DFT results

According to optB88-vdW, BP [P6$_3$/mmc] (remark: doubtful: the gap is so narrow that the bands may be crossed or inverted) has a calculated smallest direct gap of 0.231 eV. When BP (F-43m) is measured, the smallest direct gap is 4.25 eV (film, photo- and electroreflectance).

According to rev-vdW-DF2, Pt3TeSe5 [P31m] (-1.5% uniaxial strain along [11-20]) has a volume of 21.4 Å³/atom.

According to DFT-PBEsol, CaO$_6$PbSnZr [F$\bar{4}$3m] has a calculated smallest direct gap of 3.246 eV.

According to rev-vdW-DF2, Ge$_2$SbScTe$_5$ [P3m1] (+0.75% (0001) biaxial strain) has a volume of 29.4 Å³/atom.

At the DFT-PBE level, ordered Sn$_{0.5}$Si$_{0.5}$O$_2$ [C2] (+2.4% biaxial strain parallel to (010), zero out-of-plane strain) shows a mean distance to the nearest neighbour of 1.772 Å, a shortest distance from Si to its first shell of neighbours of 1.635 Å and a longest distance from Si to its first shell of neighbours of 1.639 Å.

According to PET-MAD-S 1.6+D3(BJ) (machine-learned potential), RuAsP [Pmn21] (-2.25% uniaxial strain along [001]) (remark: without LO-TO splitting) has a highest zone-center phonon frequency of 453 cm-1.

At the DFT (LDA) level, Si$_4$TaTi [F222] shows a formation energy of -0.61 eV/atom.

At the DFT-PBEsol level, NaSbF6 [Fm-3m] (+1.6% uniaxial strain along [110], other dimensions held) shows a static dielectric constant of 3.6.

At the PET-MAD-S 1.6 (machine-learned potential) level, Pt2Te2SeS [Pm] shows a volume of 23.5 Å³/atom.

According to DFT (LDA), In8P3As5 [Pm] (Pm order with 50% unlike pairs) (remark: doubtful: it includes the strain energy of another functional's geometry) has a formation energy of -0.20 eV/atom.

At the DFT-PBEsol level, Al3GaO6 [R3] (remark: doubtful) shows a hole mass (harmonic mean over directions) of 1.737 m_e.

According to DFT-PBE, Si$_6$Ta$_2$W [C222] has a density of states within about 0.2 eV of the Fermi level of 0.292 states/eV per atom.

At the DFT-PBEsol level, rock-salt HgSe [Fm$\bar{3}$m] shows a calculated band gap of 0.00 eV. Measurements on HgSe (F-43m) find a band gap of 0.0 eV (zero-gap material).

At the PET-OMat-S+D3(BJ) (machine-learned potential) level, Ta2NbPO10 [Pmm2] shows a lowest optical phonon at the zone centre (negative if imaginary) of -544.2 cm⁻¹.

According to DFT (LDA), ordered Ga$_{0.5}$Al$_{0.5}$N [P3m1] has a static dielectric constant of 9.1.

According to DFT-PBEsol, Co$_3$Mn$_3$Pt$_2$ [P4mm] (+1% (001) biaxial strain) (remark: not the ground state) has a net magnetic moment of 2.05 μB/atom.